Computed values

DFT (PBEsol) run on Al2 P1 Sb1 (I-42d), external pressure of 0.5 GPa finished: strong-absorption onset (α = 10 μm⁻¹) = 2.235 eV, optical reflectivity at a wavelength of 589 nm = 35.59 %, optical constant n at 589 nm = 3.921, k (589 nm) = 0.363, optical constant n at 193 nm = 0.978, k (193 nm) = 2.515
DFT (PBEsol) run on Al1 Ga1 K4 Li2 P4 (I222), biaxial ε_∥ = +0.75%, (001) plane finished: average electron effective mass = 0.66 m₀
optPBE-vdW run on HfSe2 (Pnma) finished: θ_D^el = 199.3 K
DFT (r2SCAN) run on Cu2 Ge1 S1 Te3 Zn1 (Cm), biaxial ε_∥ = -1.2%, (001) plane finished: volume = 24.5 Å³/atom
BEEF-vdW run on Ca1 O6 S1 Zr1 (P312) finished: ΔE_f = -2.16 eV/atom
SevenNet-0 (machine-learned potential) run on As1 Sc4 Se3 (I4/mmm) finished: Voigt–Reuss–Hill shear modulus = 28.66 GPa, E_VRH = 76.22 GPa, C11 = 147.1 GPa, C12 = 38.04 GPa, C13 = 37.73 GPa, C33 = 151.4 GPa
SevenNet-l3i5 (machine-learned potential) run on Fe-Pd-Ni compound Fe4Pd3Ni (I4/mmm) finished: C44 = 44.06 GPa, Hill-averaged Poisson ratio = 0.394
DFT (r2SCAN) run on PbSiOSe2 (P212121) finished: volume = 25.1 Å³/atom
HSE06+D3 run on C2H8CdI2N4S2 (P21/c) finished: calculated VBM–CBM gap = 4.35 eV; vs observed: optical gap 3.83 eV (ultraviolet cut-off of the transmission spectrum)
TM run on Ag-Au-Al compound AgAuAl (Cmmm) finished: DOS within ~0.4 eV of E_F = 0.245 states/eV per atom
DFT (r2SCAN) run on V-Al compound V5Al4 (I4/mmm), biaxial ε_∥ = -1%, (110) plane finished: volume = 13.9 Å³/atom
DFT (LDA) run on ScFe2Ga4 (I4/mmm), at 8 GPa finished: net spin moment = 0.45 μB per atom
hybrid DFT (HSE06) run on MnCo5Tl6 (Cmmm), +1% biaxial strain in the (001) plane finished: net spin moment = 1.23 μB per atom
DFT (r2SCAN) run on Ba2TiGeO6 (P4/mmm) finished: ΔE_f = -2.93 eV/atom
TASK run on MgCdZn2S4 (R3m), +1.5% biaxial strain in the (0001) plane finished: calculated min. direct gap = 3.256 eV
DFT (PBEsol) run on sodium gold chloride NaAuCl4 (C2/c) finished: ΔE_f = -0.88 eV/atom
DFT (r2SCAN) run on indium zirconium chloride In2ZrCl6 (P-31m), external pressure of 1.5 GPa finished: calculated min. direct gap = 2.063 eV
DFT (r2SCAN) run on Ca2 Hg6 S5 Se3 (P3m1) finished: ΔE_f = -0.65 eV/atom
vdW-DF-C09 run on SrLiAs (P63/mmc) (remark: without LO-TO splitting) finished: highest Γ-point phonon frequency = 420 cm^-1
rev-vdW-DF2 run on Mo1 S4 Te2 W2 (Cm), uniaxially strained by -1% along [010] finished: volume = 20.3 Å³/atom
DFT (PBEsol) run on MgAg2GeSe4 (Ama2) finished: strong-absorption onset (α = 10 μm⁻¹) = 1.243 eV, optical reflectivity at a wavelength of 589 nm = 26.09 %, optical constant n at 589 nm = 2.872, k (589 nm) = 0.743, optical constant n at 193 nm = 1.867, k (193 nm) = 2.025
DFT (r2SCAN) run on Nb4VRh5 (P4/mmm), +0.75% biaxial strain in the (001) plane finished: volume = 15.3 Å³/atom
DFT (PBEsol) run on S1 Sc6 Se1 Te1 (Cm) (remark: doubtful: the average over energy may be far from the value at the Fermi level itself, and can even change the other way) finished: DOS within ~0.2 eV of E_F = 0.851 states/eV per atom
AM05 run on Se2 Sr2 Te1 (I4/mmm), external pressure of 4 GPa finished: m_h* (harmonic average over directions) = 0.446 m₀
DFT (PBEsol) run on CuAuInSn2 (P3m1) (remark: without LO-TO splitting) finished: highest Γ-point phonon frequency = 188 cm^-1
rev-vdW-DF2 run on 4Hc-TaSe2 (P63mc), applied [11-20]–[0001] shear of +2.25% finished: DOS within ~0.4 eV of E_F = 0.677 states/eV per atom, strain energy E_s = 0.463 meV/atom, τ = 0.294 GPa
DFT (r2SCAN) run on calcium magnesium gold silicide CaMgAu2Si2 (P-3m1), in the CaMgPd2Si2 lattice finished: mean NN distance = 2.625 angstrom, average Au-site bond length (7 nearest neighbors) = 2.694 angstrom
DFT (LDA) run on Au4 In4 Ni3 Pd1 Pt4 (I4mm) (remark: doubtful: it includes the strain energy of another functional's geometry) finished: ΔE_f = -0.16 eV/atom
hybrid DFT (HSE06) run on CrCo2 (Cmcm) finished: calculated VBM–CBM gap = 0.00 eV
SCAN+rVV10 run on cesium magnesium iridium chloride CsMgIrCl6 (P312) (remark: doubtful) finished: m_h* (harmonic average over directions) = 3.383 m₀
HSEsol run on magnesium niobium oxide Mg4Nb2O9 (P-3c1) finished: calculated min. direct gap = 5.314 eV
DFT (r2SCAN) run on Ga5NP2As2 (R3m) finished: calculated density = 4.913 g/cc, mean NN distance = 2.262 angstrom, a = 3.803 angstrom, unit-cell parameter c = 46.50 angstrom, average first-shell bond length around the Ga site = 2.321 angstrom